Simulation summary

HfZr3STe7 (P3m1) by r2SCAN+rVV10 => formation enthalpy -1.1 eV/atom
MoV5 (P-3m1), ε_biax = +2.4% in the (0001) plane, all other strains zero by HISS (remark: doubtful: it relaxed to a cell whose proportions differ from the given one's by over 8%; without LO-TO splitting) => top zone-centre optical mode 291 cm^-1
K2Ca2SbBi (P4mm) by GGA-PBEsol => mean atomic volume 39 Å³/atom
Sn3S2Se4 (P-3m1), +4.5% biaxial strain in the (0001) plane by LDA (remark: doubtful: it relaxed to a cell whose proportions differ from the given one's by over 8%) => ΔE vs. the undeformed cell 30.33 meV atom⁻¹, average of the two in-plane principal stresses (tension taken as positive) 4.101 GPa
Sr2YAgSe4 (P2/m), at 4 GPa by GGA-PBEsol => min. optical phonon freq. at Γ (imag. as negative) 16.84 cm^-1
K2AlF5 (dipotassium pentafluoroaluminate) (P4/mmm) by HSE => calculated minimum vertical band gap 8.536 eV
CuLaO (P4/nmm), cell parameters taken from LaAuO by HSE => density of electronic states g(E) within roughly 0.2 eV on either side of the Fermi level 0.175 states/eV per atom
NbBiBa2O6 (C2/m) by r2SCAN+rVV10 => mean atomic volume 16 Å³/atom
In2SrI4 (C2/m) by r2SCAN+rVV10 => formation enthalpy -1.3 eV/atom
AlMn4C (I422) by SevenNet-l3i5 (machine-learned potential) => formation enthalpy 0.2 eV/atom
Zn3N2 (C2/m) by PET-MAD-S 1.6 (machine-learned potential) => min. optical phonon freq. at Γ (imag. as negative) 35.91 cm^-1
CuNbTaHf (F-43m) by OFR2 => mean atomic volume 17 Å³/atom
Sn2GaPtSr (Fmm2) by AM05 => mean atomic volume 24 Å³/atom
Ag2Sr2AsPO8 (Amm2), -2% strain applied along the [010] axis by r²SCAN (remark: without LO-TO splitting) => top zone-centre optical mode 1025 cm^-1
InZnF6 (R-3), sheared by +1.8% between the [0001] and [1-100] axes by r2SCAN+D3(BJ) => calculated bandgap energy 0.0 eV
AlInCdO4 (Imma) by GGA-PBEsol => shear modulus (VRH average) 59.21 GPa, modulus of elasticity (Hill average) 157.6 GPa, νH 0.331, isotropic aggregate VP 6.124 km/s, isotropic aggregate VS 3.078 km/s
InPt2Zn (Cmcm) by r2SCAN+D3(BJ)+SOC => density of electronic states g(E) within roughly 0.2 eV on either side of the Fermi level 0.243 states/eV per atom
AuBaO2 (P6_3/mmc), sheared by +3.38% between the [0001] and [11-20] axes by HISS => density of electronic states g(E) within roughly 0.2 eV on either side of the Fermi level 1.444 states/eV per atom, ΔE vs. the undeformed cell 0.708 meV atom⁻¹, shearing stress 0.290 GPa
Al7AgCa2 (P-4m2) by GGA-PBEsol => elastic stiffness c33 143.0 GPa, elastic stiffness c44 41.43 GPa, νH 0.253, isotropic aggregate VP 6.087 km/s, isotropic aggregate VS 3.501 km/s, Debye temperature derived from elastic moduli 423.8 K
BiHgNa2 (Cmcm), cell parameters taken from Na2AuBi by GGA-PBEsol => calculated bandgap energy 0.0 eV
PtSe2 (Fd-3m) by MS-B86bl => mean atomic volume 24 Å³/atom; vs experimental value: PtSe2 (P-3m1): volume 20.18 Å³/atom (diffraction)
Co6TiZr2Sc3 (Cmmm), ε_biax = +2.4% in the (001) plane, all other strains zero by r²SCAN (remark: doubtful) => net spin moment 0.3 μB/atom
Be2Sn2P3As (C2) by r²SCAN => shortest bond length from As to its first coordination sphere 2.277 Å, longest As–neighbour distance in the first coordination sphere 2.277 Å
Si5C (P-6m2) by GFN1-xTB (tight binding) => density of electronic states g(E) within roughly 0.4 eV on either side of the Fermi level 0.140 states/eV per atom
AlInSe3 (Cc) by rMS-RPBEl => effective mass of electrons 0.24 m₀
MoPd8 (I4/mmm) by HSE => calculated bandgap energy 0.0 eV
Co4NiNb (F-43m), cell parameters taken from NbRhCo4 by r²SCAN (remark: doubtful) => min. optical phonon freq. at Γ (imag. as negative) 96.59 cm^-1
Al2FeMn (P4/mmm) by r²SCAN (remark: doubtful: it relaxed to a cell whose proportions differ from the given one's by over 8%) => mean atomic volume 13 Å³/atom
hexagonal diamond Si (P63/mmc), -1.5% biaxial strain in the (0001) plane by LDA => ΔE vs. the undeformed cell 6.570 meV atom⁻¹, average of the two in-plane principal stresses (tension taken as positive) -3.654 GPa
InSbS3 (Cmc2_1) by r2SCAN+D3(BJ) => calculated minimum vertical band gap 1.410 eV
In4BiSb3 (I4mm), at 2 GPa by sX-LDA => calculated bandgap energy 0.0 eV
TlKI2 (R3m), +1.5% strain applied along the [11-20] axis by WC (remark: without LO-TO splitting) => top zone-centre optical mode 113 cm^-1